Simulation summary

r2SCAN gives Rh2NiSn [Fm-3m] (no spin) a mean atomic volume of 14 Å^3/atom. As measured, Rh2NiSn (Fm-3m) has a volume of 14.44 Å³/atom (diffraction).

r2SCAN predicts that Cu3Mn2In3Te8 [C2] has a ρ_calc of 5.65 g/cm3, a formation energy with respect to competing phases of 22 meV per atom and a cohesive energy E_c of 3.12 eV/atom.

HSE06 predicts that Au1 Cs2 Sb1 [Cmcm] has a magnetization M of 0.0 Bohr magnetons per atom.

a learned potential, on a structure that the potential relaxed and DFT didn't predicts that Br2 C1 Cu2 O3 [Fmm2] has a volume after relaxation with a machine-learning interatomic potential instead of DFT of 16.61 Å^3/atom, a ΔE_f with both energy and relaxation from an ML potential instead of DFT of -0.837 eV/atom and a machine-learned force field energy above the hull of competing phases (MLFF-optimised geometry, not optimised by DFT) of 73 meV per atom.

PBE predicts that wolframite-type MgWO4 (NSP calculation) has a formation energy of -2.4 eV/atom. When MgWO4 (P2/c) is measured, the formation enthalpy is -345.2 kcal/mol (298 K).

r2SCAN+rVV10 predicts that Co1 Hf2 Sb1 Te2 [R3m] has a magnetization M of 0.0 Bohr magnetons per atom.

r2SCAN predicts that Eu1 La1 O3 [P3m1] (remark: the magnetic order is undecided) has a maximum magnetic moment on an individual atom of 5.98 μB, a saturation magnetization of 0.91 T and a magnetic energy difference ΔE = E_other − E_FM (lowest-energy other order) of 1 meV per magnetic atom.

r2SCAN predicts that Cu1 S2 [Pnnm] has a formation energy of -0.2 eV/atom.

r2SCAN predicts that Ni9RhIr2 [C2/m] has a formation energy of 0.0 eV/atom.

r2SCAN gives LaYBeO4 [P21/c] a mean atomic volume of 12 Å^3/atom.

PBE predicts that As1 Ge1 Rh4 V2 [P4/mmm] has a ρ_calc of 9.80 g/cm3, a formation energy with respect to competing phases of 56 meV per atom, a cohesive energy E_c of 5.46 eV/atom and a total density of states (TDOS) at E_F of 0.81 per eV per atom.

r2SCAN+rVV10 predicts that F7 Rb1 Sc2 [Cmmm] has a mean atomic volume of 14 Å^3/atom.

HSE06 predicts that O3 Ra1 S2 Si2 [Cmc2_1] has a theoretical VBM–CBM gap of 4.7 eV.

r2SCAN+rVV10 gives Cl1 Cs1 I4 Yb2 [I4/mcm] a formation energy of -1.9 eV/atom.

r2SCAN+rVV10 gives Co1 Mn1 O5 P1 [C2/c] a theoretical minimum direct band gap of 0.94 eV.

r2SCAN gives Ag2 Se1 [P6_3/m] a mean atomic volume of 29 Å^3/atom. In the lab, Ag2 Se1 (P212121) shows a volume of 19.86 Å³/atom (290 K, diffraction).

r2SCAN+rVV10 gives Hg1 O1 [I4/mmm] a magnetization M of 0.0 Bohr magnetons per atom.

PBEsol predicts that Fe1 Ge2 Sc5 [I4/mcm] has a formation energy of -0.6 eV/atom.

r2SCAN gives Fe1 Mn1 O2 [R-3m] a ρ_calc of 5.74 g/cm3, a formation energy with respect to competing phases of 159 meV per atom and a cohesive energy E_c of 4.93 eV/atom.

r2SCAN gives Cu1 O6 Ru1 Sr2 [Cm] a magnetization M of 0.0 Bohr magnetons per atom.

HSE06 predicts that Al1 C2 N4 Na1 [R-3m] has a formation energy of -0.4 eV/atom.

r2SCAN+U gives Co1 Cu1 F6 [P-1] a mean atomic volume of 11 Å^3/atom.

PBE gives Fe3 Sb1 Sn2 [P6/mmm] a formation energy of 0.0 eV/atom.

r2SCAN gives Na1 O4 Sm1 Ti1 [P4/nmm] (remark: 4f moments left out) a magnetization M of 0.0 Bohr magnetons per atom.

PBE predicts that ThOF2 [P63/mmc] has a formation energy of -4.0 eV/atom. Measurements on ThOF2 (phase not stated) find a formation enthalpy of -1665.2 kJ/mol (298 K).

LDA predicts that Cu2 Mg2 Si1 Zn1 [Cmcm] (compare: mixture) has a V_0 (LDA) of 13.88 Å^3/atom and an E_f (LDA) of -0.220 eV/atom.

spin-polarised G₀W₀@HSE06 (with PBE+U's spin-orbit coupling added) predicts that Cr1 K1 O3 Zn1 [R3m] (start: HSE06) has a QP band gap E_g (G0W0/HSE06, with SOC) of 4.18 eV, an exchange splitting of the conduction band minimum from G0W0 on top of HSE06 including spin-orbit coupling of 0.03 eV and an energy of the lowest unoccupied d state above the CBM (G0W0 on HSE06, with SOC) of 0.95 eV.

r2SCAN+rVV10 gives Ba1 I3 Ra1 [Cmc2_1] a relative mass loss Δm/m_0 for the first I removal step of 17.1 %.

r2SCAN gives LaMo4B4 [P42/n] a theoretical VBM–CBM gap of 0.0 eV.

r2SCAN+rVV10 predicts that Ba3In2O4S2 [Amm2] has a ρ_calc of 5.08 g/cm3, a formation energy with respect to competing phases of 186 meV per atom and a cohesive energy E_c of 4.82 eV/atom.

G0W0 with the Bethe-Salpeter equation (from r2SCAN) predicts that B3 O8 P1 Sr1 [P2_12_12_1] has a theoretical E_g^opt (G0W0+BSE) of 8.50 eV, a lowest direct excitonic transition energy from G₀W₀ and the Bethe–Salpeter equation of 8.50 eV and a theoretical exciton binding energy E_b accounted for in the optical band gap of 0.83 eV.

PBE predicts that F2 Hf1 O1 [P2_1/c] has a mean atomic volume of 14 Å^3/atom.